{"formula": "Pd3NiSb8", "sg": "R-3", "case": "neutral C interstitial, 24-atom cell", "xc": "rev-vdW-DF2", "mean density of states in a window of roughly ±0.4 eV centred on E_F [states/eV per atom]": 0.403}
{"formula": "ScRhIn5", "sg": "P4/mmm", "case": "neutral H interstitial, 28-atom cell", "xc": "PBEsol", "mean density of states in a window of roughly ±0.4 eV centred on E_F [states/eV per atom]": 0.346}
{"formula": "tetragonal SnZn2SiP4", "sg": "I-4, no. 82", "case": "Ge incorporated on the P sublattice (Ge_P), 1 in 16", "xc": "r2SCAN+SOC", "remark": "doubtful: it includes the strain energy of another functional's geometry", "substitution energy E_sub [eV]": 1.59}
{"formula": "WAs2", "sg": "C2/m", "case": "Pt substituting for W, 16.7% Pt", "xc": "rev-vdW-DF2", "mean density of states in a window of roughly ±0.4 eV centred on E_F [states/eV per atom]": 0.427}
{"formula": "MgScAg10", "sg": "Imm2", "xc": "TM", "remark": "doubtful: it includes the strain energy of another functional's geometry", "energy of mixing ΔE_mix (reference states: ScAg5 and MgAg5, both in space group P-62m) [meV per atom]": 8.642}
{"formula": "monoclinic Al3Ga3SbP2As3", "sg": "Cm, no. 8", "xc": "GFN1-xTB (tight binding)", "speed of sound (shear waves, polycrystal) [km/s]": 2.604, "θ_D^el [K]": 304.3}
{"formula": "tetragonal UAsTe", "sg": "P4/nmm, no. 129", "xc": "PBEsol+SOC", "mean density of states in a window of roughly ±0.2 eV centred on E_F [states/eV per atom]": 1.976, "maximum atom-resolved spin moment [Bohr magnetons]": 1.725, "maximum absolute local orbital moment [Bohr magnetons]": 2.444, "observed": "UAsTe (I4/mmm): ordered moment = 1.29 μB (for U, neutron diffraction)"}
{"formula": "monoclinic Au2Ca3Sr4", "sg": "C2/m, no. 12", "xc": "HISS", "computed band gap [eV]": 0.00}
{"formula": "triclinic SnV3O8", "sg": "P1, no. 1", "case": "Sb incorporated on the vanadium sublattice (Sb_V) (site 3 of 3), 1 in 9", "xc": "r2SCAN+rVV10", "computed widest DOS gap near the Fermi level E_F [eV]": 0.538, "computed highest occupied to lowest unoccupied eigenvalue gap [eV]": 0.538}
{"formula": "(100)-oriented orthorhombic Au2Sr2Sb surface", "sg": "Immm, no. 71", "case": "11.4 Å film", "xc": "PBEsol", "WF [eV]": 3.21}
{"formula": "monoclinic Nb2SnPtS8", "sg": "Pm, no. 6", "case": "freestanding sheet, 1 layer", "xc": "HSEsol", "WF [eV]": 6.04}
{"formula": "6R-TaS2", "case": "I incorporated on the S sublattice (I_S) (site 1 of 4), 25% I", "xc": "r2SCAN-L", "mean density of states in a window of roughly ±0.4 eV centred on E_F [states/eV per atom]": 0.565}
{"formula": "cubic PtK2", "sg": "Fm-3m, no. 225", "case": "Sr incorporated on the K sublattice (Sr_K), 1 in 16", "xc": "MVS", "computed widest DOS gap near the Fermi level E_F [eV]": 1.308, "computed highest occupied to lowest unoccupied eigenvalue gap [eV]": 0.000}
{"formula": "FeZn3", "sg": "I4/mmm", "xc": "PBEsol", "volume [Å³/atom]": 12.5}
{"formula": "hexagonal CoMn3", "sg": "P6_3/mmc, no. 194", "case": "Fe incorporated on the Mn sublattice (Fe_Mn), 1 in 18", "xc": "SevenNet-0 (machine-learned potential)", "substitution energy E_sub [eV]": -0.08}
{"formula": "orthorhombic ordered CdS0.4Te0.6", "sg": "Imm2, no. 44", "xc": "PBEsol", "remark": "doubtful: the gap is so narrow that the bands may be inverted", "average electron effective mass [m_0]": 0.06}
{"formula": "alpha-quartz SiO2", "sg": "P3221", "xc": "revTPSS", "computed widest DOS gap near the Fermi level E_F [eV]": 6.162, "computed highest occupied to lowest unoccupied eigenvalue gap [eV]": 6.162, "observed": "band gap = 8.6 eV (XPS valence edge plus core-level electron energy loss onset)"}
{"formula": "(111)-oriented cubic Al2Y6C surface", "sg": "Fm-3m, no. 225", "case": "16.6 Å film", "xc": "HISS", "mean density of states in a window of roughly ±0.2 eV centred on E_F [states/eV per atom]": 0.549}
{"formula": "(100)-oriented monoclinic Cr3Zn2O8 surface", "sg": "C2/m, no. 12", "case": "14.2 Å film", "xc": "HSE06", "maximum atom-resolved spin moment [Bohr magnetons]": 1.883}
{"formula": "trigonal Zn5HgS6", "sg": "P3m1, no. 156", "case": "P incorporated on the S sublattice (P_S) (site 5 of 6), 1 in 24", "xc": "r2SCAN", "substitution energy E_sub [eV]": 2.44}
{"formula": "(100)-oriented orthorhombic AlCo3Ti2 surface", "sg": "Cmmm, no. 65", "case": "6.2 Å film", "xc": "r2SCAN", "remark": "doubtful", "mean density of states in a window of roughly ±0.2 eV centred on E_F [states/eV per atom]": 0.664, "DOS spin polarization near E_F [%]": 2.38, "maximum atom-resolved spin moment [Bohr magnetons]": 1.290}
{"formula": "(001)-oriented triclinic SrPS4 surface", "sg": "P-1, no. 2", "case": "14.9 Å film", "xc": "PBEsol", "ionisation energy [eV]": 5.90}
{"formula": "monoclinic Ni5PtPdCo2", "sg": "Cm, no. 8", "xc": "BLYP", "remark": "doubtful: it includes the strain energy of another functional's geometry", "energy of mixing ΔE_mix (reference states: Co2Pt2Ni5 and Co2Pd2Ni5, both in space group C2/m) [meV per atom]": -1.864}
{"formula": "(11-20)-oriented trigonal Pb2CaTe3 surface", "sg": "P-3m1, no. 164", "case": "11.3 Å film", "xc": "HISS", "conduction band minimum below the vacuum level [eV]": 3.56}